Calculated properties

formula & symmetry & system & functional & remark & result & expt. \\
\hline
TmZn & Pm-3m & - & LAK & - & E$_{f}$ -0.36 eV/atom & - \\
InSb$_{2}$S$_{4}$Cl & C2/m, no. 12 & - & r2SCAN0 & - & volume per atom 25.1 Å^3/atom & volume 24.32 Å³/atom (293 K, diffraction) \\
D022 VPt3 & I4/mmm & - & DFT (PBE) & in its own antiferromagnetic order & total magnetic moment per atom 0.00 μ_B/atom & saturation moment per atom 0.025 μB (4.2 K, high-field magnetization to 150 kOe) \\
rhombohedral LaAlO3 & R-3c & - & vdW-DF2 & - & effective isotropic shear modulus μ 100 GPa; effective isotropic Young modulus Y 251 GPa; Poisson coefficient ν in the isotropic approximation 0.253; elastic stiffness coefficient c$_{11}$ 311 GPa; elastic stiffness coefficient c$_{12}$ 111 GPa; elastic stiffness coefficient c$_{13}$ 79.5 GPa & C11 337 GPa (Brillouin scattering and ultrasound), C12 151 GPa (Brillouin scattering and ultrasound), C13 93 GPa (Brillouin scattering and ultrasound) \\
rocksalt potassium bromide & - & - & vdW-DF-cx & - & lattice parameter along the a axis 6.601 Å & a = 6.59 Å (298 K) \\
scheelite-type lead(II) molybdate & - & - & RPBE & - & volume per atom 16.4 Å^3/atom & volume 14.90 Å³/atom (diffraction) \\
cubanite (CuFe2S3) & Pnma & - & r2SCAN+D4 & - & spin moment of iron 3.21 Bohr magnetons & ordered moment 3.2 μB (orthorhombic cubanite, single crystal, for Fe, neutron diffraction) \\
aragonite calcium carbonate & - & - & DFT (r2SCAN) & - & static k value 9.1 & static permittivity 8.67 (aragonite, at 1 MHz) \\
intermetallic LuCo$_{3}$ & R-3m, no. 166 & - & hybrid DFT (HSE06) & - & volume per atom 15.0 Å^3/atom & - \\
sillenite Bi$_{12}$TiO$_{20}$ & - & on the r2SCAN structure & r2SCAN's gap plus its shift to 300 K, by r2SCAN's harmonic phonons, and in part a learned potential's expansion of a structure that it relaxed and DFT didn't & - & calculated band gap E$_{g}$ 2.52 eV & band gap 3.1 eV (sillenite, single crystal) \\
Nb$_{3}$Se$_{5}$Cl$_{7}$ & P2$_{1}$/m, no. 11 & on the r2SCAN+rVV10 structure & LC-ωPBE & - & calculated band gap E$_{g}$ 6.99 eV & band gap 1.49 eV (monoclinic, 300 K) \\
cubic rubidium hexabromotellurate & - & - & revPBE & - & volume per atom 43.1 Å^3/atom & - \\
villiaumite (sodium fluoride) & - & - & r2SCANh & - & static k value 4.6 & static permittivity 5.05 \\
gamma'-molybdenum monocarbide & - & - & HSEsol & - & compression modulus 392 GPa & - \\
Ce$_{15}$B$_{8}$N$_{25}$ & R-3c, no. 167 & - & HSEsol & - & calculated band gap E$_{g}$ 0.42 eV & - \\
gadolinium(III) oxide & Ia-3, no. 206 & - & revPBE+D3 & - & lattice parameter along the a axis 10.782 Å & a = 10.817 Å (bixbyite) \\
double perovskite cesium sodium iron chloride & Fm-3m, no. 225 & - & PBE0 & - & spin moment of iron 4.14 Bohr magnetons & ordered moment 3.4 μB (for Fe, 1.5 K, neutron powder diffraction) \\
L21 Ni$_{2}$NbGa & - & - & vdW-DF-cx & - & volume per atom 13.0 Å^3/atom & - \\
caesium lithium sulphate & Pnma, no. 62 & - & vdW-DF2 & - & lattice parameter along the a axis 8.827 Å; unit cell dimension b 5.536 Å; c-axis lattice parameter 9.691 Å & a = 8.82, b = 5.456, c = 9.456 Å (diffraction, on the paper's own axes) \\
alpha-arsenic(III) telluride & - & - & rev-vdW-DF2 & - & lattice parameter along the a axis 14.348 Å; unit cell dimension b 4.073 Å; c-axis lattice parameter 9.899 Å; β angle 96.25 deg & a = 14.4 Å (300 K, on the paper's own axes) \\
o-lithium tetrahydroborate & - & - & DFT (PBEsol) & - & lattice parameter along the a axis 7.273 Å; unit cell dimension b 4.298 Å; c-axis lattice parameter 6.450 Å & - \\
scheelite strontium tungstate & I4$_{1}$/a, no. 88 & - & optB88-vdW & - & E$_{f}$ -2.95 eV/atom & formation enthalpy -1639 kJ/mol (298 K, Barin's thermochemical tables) \\
Gd-211 (Gd211) & - & - & revPBE+D3 & - & spin moment of gadolinium 6.80 Bohr magnetons; spin moment of copper 0.54 Bohr magnetons & - \\
rock-salt MgS & Fm-3m & - & r2SCANh & - & calculated band gap E$_{g}$ 4.06 eV & - \\
ferberite (FeWO4) & P2/c & - & r2SCAN+D3 & D3 may have made this false & E$_{f}$ -2.07 eV/atom & formation enthalpy -276 kcal/mol, or -1.99 eV/atom (298 K) \\
tungsten(VI) oxytetrachloride & I4, no. 79 & - & PBE+D3 & D3 may have made this false & calculated band gap E$_{g}$ 1.90 eV & - \\
Pb$_{3}$BiV$_{3}$O$_{12}$ (lead bismuth vanadium oxide) & Cc, no. 9 & - & vdW-DF3-opt2 & - & lattice parameter along the a axis 10.780 Å; unit cell dimension b 15.239 Å; c-axis lattice parameter 9.332 Å; β angle 125.29 deg & - \\
H3PO4 & P21/c & - & r2SCANh & - & calculated band gap E$_{g}$ 7.66 eV & - \\
calcium tantalum oxynitride & Pmc2$_{1}$, no. 26 & on the r2SCAN structure & G0W0 from r2SCAN, plus r2SCAN's shift by spin-orbit coupling & - & calculated band gap E$_{g}$ 2.87 eV & CaTaO2N (alloy, Pnma): band gap 2.44 eV \\
SnGeS3 & P21/c & - & B3LYP & it relaxed far from the starting structure & volume per atom 44.5 Å^3/atom & volume 24.47 Å³/atom (diffraction) \\
alpha-lanthanum dicarbide & - & - & DFT (PBE) & - & volume per atom 17.1 Å^3/atom & volume 16.95 Å³/atom (diffraction) \\
Cr$_{5}$B$_{3}$ (chromium boride) & I4/mcm, no. 140 & - & hybrid DFT (HSE06) & - & volume per atom 10.1 Å^3/atom & volume 9.91 Å³/atom (diffraction) \\